DFT results

| Crystal | Symmetry | Case | Method | Result | lab value |
|---|---|---|---|---|---|
| Sc3Co2ZnC3 | Cccm | - | DFT-r2SCAN | volume 13.4 Å³/atom | - |
| FeVO3F | Cc | - | r2SCAN+U | spin polarisation of a current along its best direction 0.0 %; largest altermagnetic splitting 0.00 eV; mean altermagnetic splitting 0.000 eV; lead of the best altermagnetic order over the best other -1.9 meV per magnetic atom | - |
| Rb2Te5 | C2/m | - | DFT-HSE06 | computed band gap 0.94 eV | - |
| KNaIn2Te4 | I422 | - | DFT-PBEsol | computed least direct gap 0.93 eV | - |
| vanadium oxydibromide | Imm2, orthorhombic | - | r2SCAN+U | volume 22.5 Å³/atom | - |
| rhodium beryllium phosphide (Rh$_{6}$BeP$_{4}$) | P$\bar{4}$3m, cubic | - | DFT-r2SCAN | net magnetic moment 0.00 μB/atom | - |
| intermetallic TmAu | Cmcm, orthorhombic | - | DFT-PBEsol | volume 22.0 Å³/atom | TmAu (Pm-3m): volume = 21.80 Å³/atom (diffraction) |
| CuGaSi$_{2}$P$_{4}$ | I$\bar{4}$2m, tetragonal | - | r2SCAN+rVV10 | volume 18.2 Å³/atom | - |
| Tl$_{3}$Mo$_{3}$SbSe$_{3}$ | P6$_{3}$/m, hexagonal | - | DFT-r2SCAN | density 7.79 g/cm³; energy above competing phases 50 meV/atom; cohesive energy 3.69 eV/atom | - |
| FeGaSb$_{2}$O$_{8}$ | Pmmm, orthorhombic | - | r2SCAN+U | formation energy -1.79 eV/atom | - |
| rubidium cobalt arsenide (RbCo$_{2}$As$_{2}$) | I4/mmm, tetragonal | - | DFT-r2SCAN | volume 20.2 Å³/atom | - |
| intermetallic Sr$_{6}$NiZnSn | Immm, orthorhombic | - | DFT-r2SCAN | net magnetic moment 0.00 μB/atom | - |
| CsCuO2 | Cmcm | - | DFT-PBE | volume 22.9 Å³/atom | volume = 21.59 Å³/atom (diffraction) |
| Ba2SbBr | R-3m | - | DFT-HSE06 | computed least direct gap 1.57 eV | - |
| lanthanum rhodium silicide (La$_{2}$Rh$_{3}$Si) | R$\bar{3}$m, rhombohedral | spin-unpolarized | DFT-r2SCAN | bulk modulus 134 GPa | - |
| InSnIBr2 | Cm | - | DFT-r2SCAN | density 3.94 g/cm³; energy above competing phases 61 meV/atom; cohesive energy 2.58 eV/atom | - |
| gamma-Sr$_{2}$GeSe$_{4}$ | - | - | an optimally tuned hybrid with spin-orbit coupling | computed band gap 3.23 eV | band gap = 2.0 eV (optical) |
| beryllium carbonate | I4$_{1}$/acd, tetragonal | - | DD-r2SCANH | computed band gap 10.86 eV | - |
| rubidium chromium selenide (RbCr$_{5}$Se$_{8}$) | P2/m, monoclinic | - | DFT-r2SCAN | formation energy -0.92 eV/atom | - |
| intermetallic Cu$_{2}$TiAl | I4/mmm, tetragonal | - | DFT-r2SCAN | computed band gap 0.00 eV | - |
| Cs$_{2}$NaLuCl$_{6}$ double perovskite | Fm$\bar{3}$m, cubic | - | DFT-PBE | net magnetic moment 0.00 μB/atom | - |
| BaSrO2 | P63/mmc | - | DFT-HSE06 | computed least direct gap 4.36 eV | - |
| L12 Fe$_{3}$Ga | - | transition: Curie | PBE disordered spins, mean field | mean-field Curie temperature from disordered spins 1563 K | - |
| silver thioantimonite | Cc, monoclinic | - | r2SCAN+rVV10 | computed band gap 1.55 eV | Ag3SbS3 (pyrargyrite, R3c): optical gap = 1.93 eV (single crystal, 300 K, synthetic crystal, absorption edge) |
| ReO3-type CaNbF$_{6}$ | - | - | DFT-r2SCAN | density 2.70 g/cm³; cohesive energy 5.34 eV/atom | - |
| lithium manganese molybdenum fluoride (LiMnMoF$_{6}$) | P$\bar{3}$1c, trigonal | - | DFT-r2SCAN | volume 12.0 Å³/atom | - |
| cobalt chloride | Pa$\bar{3}$, cubic | - | r2SCAN+rVV10 | largest atomic moment 2.59 μB; magnetisation 0.00 T | CoCl2 (rhombohedral, R-3m): ordered moment = 3.1 μB (for Co, neutron diffraction) |
| cesium sodium molybdenum fluoride (Cs$_{2}$NaMoF$_{6}$) | Fm$\bar{3}$m, cubic | - | DFT-PBEsol | computed band gap 1.92 eV | - |
| sodium azide | I4/mcm, tetragonal | - | r2SCAN+rVV10 | volume 12.1 Å³/atom | - |
| lithium copper aluminum silicide (Li$_{2}$Cu$_{4}$AlSi) | P4/mmm, tetragonal | - | derived from the RPA on formation and cohesion (on PBEsol's orbitals) | formation energy per Li atom by the RPA -0.81 eV | - |
| thorium ditelluride | R$\bar{3}$m, rhombohedral | - | r2SCAN+rVV10 | formation energy -1.34 eV/atom | - |
| cesium potassium zinc arsenide (CsK$_{2}$Zn$_{3}$As$_{3}$) | P6$_{3}$/mcm, hexagonal | element: K | harmonic phonons (PBEsol, with r2SCAN's Born charges) | root-mean-square displacement of K along one axis at 0 K by PBEsol 0.0691 Å; root-mean-square displacement of K along one axis at 298 K by PBEsol 0.157 Å | - |